Calculated properties

| formula | space group | system | theory | result | observed |
|---|---|---|---|---|---|
| Cd2FeClBr5 | P3m1 | -2.25% biaxial strain in the (0001) plane | PBE+rVV10L | net magnetic moment μ 0.44 μB/atom | - |
| LiTl₂Bi₃Se₆ | C2/m | -0.75% biaxial strain in the (010) plane | DFT-PBE | longest Tl bond length in the first coordination shell 3.225 Å; lattice strain Δd/d_0 of the (010) planes 0.474 % | - |
| calcite-type ScBO₃ | - | - | PET-OMAD-S (machine-learned potential) | cell volume per atom 9.9 Å³ per atom | volume 9.93 Å³/atom (diffraction) |
| RbAg₄In₆ | P6̄m2 | at 4 GPa | DFT-PBEsol | density of states N(E) averaged over approximately E_F ± 0.4 eV 0.305 states/eV per atom | - |
| LiAg₂PS₄ | I4̄2m | - | PET-OMat-S (machine-learned potential) | C44 21.34 GPa; Poisson's ratio ν_H in the Hill approximation 0.350; speed of sound (longitudinal, polycrystalline) 4.122 km/s; v_t (polycrystal) 1.979 km/s; elastic-constant Debye temperature T_D 237.8 K | - |
| TiCu | P6̄m2 | -0.8% biaxial strain in the (0001) plane | MACE-MPA-0 (machine-learned potential) | ΔE vs. the undeformed cell 1.230 meV per atom; mean biaxial stress (tension positive) -1.730 GPa | - |
| ordered W₀.₅Mo₀.₅SSe | Pm | -3% biaxial strain in the (001) plane | r2SCAN+D3(BJ) | orientationally averaged effective hole mass (harmonic average) 0.967 m0; ΔE vs. the undeformed cell 30.49 meV per atom; mean biaxial stress (tension positive) -8.769 GPa | - |
| ordered InSe₀.₇₅S₀.₂₅ | P3m1 | - | SevenNet-0+D3(BJ) (machine-learned potential) | cell volume per atom 28.9 Å³ per atom | - |